Computed values

DFT-r2SCAN gives Ra2YMoO6 (Fm-3m) (biaxial ε_∥ = -0.75%, (001) plane) a near-Fermi-level density of states (DOS, window half-width ≈ 0.2 eV) of 0.386 states/eV per atom, an elastic strain energy of 1.695 meV atom⁻¹ and an average of the two in-plane principal stresses (tension taken as positive) of -2.443 GPa.
optB88-vdW gives Lu6AlGaN2 (Fm-3m) a near-Fermi-level density of states (DOS, window half-width ≈ 0.2 eV) of 0.377 states/eV per atom.
HISS predicts that SrHfAu2 (P4/mmm) has a near-Fermi-level density of states (DOS, window half-width ≈ 0.2 eV) of 0.536 states/eV per atom.
DFT (LDA) gives gamma′-Ni3Al (Pm-3m) (remark: doubtful: the smearing may have much effect on the result) a near-Fermi-level density of states (DOS, window half-width ≈ 0.2 eV) of 1.163 states/eV per atom, an average Fermi velocity of 2.141 10⁵ m/s and a highest spin magnetic moment among all atomic sites of 0.000 μ_B. Measurements on it find an ordered moment of 0.075 μB (cubic Cu3Au type (L1_2), for Ni, magnetisation).
DFT-r2SCAN gives NiCr (Pmma) a near-Fermi-level density of states (DOS, window half-width ≈ 0.2 eV) of 0.950 states/eV per atom and an average Fermi velocity of 2.399 10⁵ m/s.
DFT (LDA) predicts that MgPtIn (F-43m) has a near-Fermi-level density of states (DOS, window half-width ≈ 0.2 eV) of 0.434 states/eV per atom, an average Fermi velocity of 9.090 10⁵ m/s, a Hill-averaged shear modulus G_H of 25.15 GPa, an isotropic Young's modulus in the Voigt–Reuss–Hill (VRH) scheme of 69.65 GPa, a c11 of 136.2 GPa and a c12 of 83.00 GPa.
LAK gives TaAlW2 (Fm-3m) a near-Fermi-level density of states (DOS, window half-width ≈ 0.2 eV) of 1.003 states/eV per atom and an average Fermi velocity of 3.818 10⁵ m/s.
DFT-PBEsol predicts that MgSn8 (I4/mmm) has a near-Fermi-level density of states (DOS, window half-width ≈ 0.2 eV) of 0.517 states/eV per atom.
DFT-r2SCAN predicts that PbGe (P6_3mc) (constrained to the SnGe lattice) has a near-Fermi-level density of states (DOS, window half-width ≈ 0.2 eV) of 0.063 states/eV per atom.
rSCAN gives L21 Cu2ZnAl (Fm-3m) a near-Fermi-level density of states (DOS, window half-width ≈ 0.2 eV) of 0.168 states/eV per atom and an average Fermi velocity of 14.56 10⁵ m/s.
WC gives TiNiSi4 (R-3m) a near-Fermi-level density of states (DOS, window half-width ≈ 0.2 eV) of 0.357 states/eV per atom.
mBEEF predicts that Ca2YS3 (P-3m1) (+3% [0001] uniaxial strain, lateral dimensions fixed) has a near-Fermi-level density of states (DOS, window half-width ≈ 0.2 eV) of 0.233 states/eV per atom, an elastic strain energy of 7.983 meV atom⁻¹ and a σ (uniaxial, tension positive) of 3.498 GPa.